Calculated properties

When wurtzite AlN is calculated with DFT (r2SCAN), the V/N is 10.4 Å^3/atom. Experimentally, AlN (P63mc) has a volume of 10.43 Å³/atom (diffraction).

When MgCu2 (Fd-3m) is calculated with EAM (force field), the V/N is 15.2 Å^3/atom. When it is measured, the volume is 14.42 Å³/atom (diffraction).

When Pb2ZrTiO6 (Pmm2) (-1.2% biaxial strain in the (010) plane) is calculated with DFT (PBE), the V/N is 14.1 Å^3/atom.

We ran DFT (LDA) on trigonal CdBe5Se6 (P3m1, no. 156) and found that its effective mass of electrons is 0.32 m_0.

We ran PET-OMAD-S (machine-learned potential) on tetragonal GaB2P3 (I-4m2, no. 119) and found that its single-crystal elastic constant C44 is 90.56 GPa, its Poisson's ratio (Voigt–Reuss–Hill average) is 0.244, its estimated Vickers hardness (empirical correlation) is 11.87 GPa, its polycrystalline longitudinal sound velocity is 7.993 km s⁻¹, its polycrystalline shear wave velocity is 4.652 km s⁻¹ and its Debye temperature from elastic constants is 637.0 K.

We ran DFT (PBEsol) on rhombohedral NaLiTa2O6 (R3, no. 146) and found that its volumetric mass density is 7.149 g/cm^3, its mean nearest-neighbor separation is 1.992 Å, its lattice constant a is 5.345 Å, its lattice constant c is 13.74 Å and its average distance from the Ta site to its 6 nearest neighbors is 1.988 Å.

When hexagonal HfRhGe (P-62m, no. 189) ((0001) in-plane biaxial strain of -2%) is calculated with DFT (r2SCAN), the calculated VBM–CBM gap is 0.00 eV.

When NaTiAs (P4/nmm) is calculated with PET-OMat-S (machine-learned potential), the Voigt–Reuss–Hill shear modulus is 20.15 GPa, the Hill Young's modulus E_H is 51.89 GPa, the single-crystal elastic constant C11 is 68.08 GPa, the single-crystal elastic constant C12 is 33.40 GPa, the single-crystal elastic constant C13 is 26.08 GPa and the single-crystal elastic constant C33 is 61.32 GPa.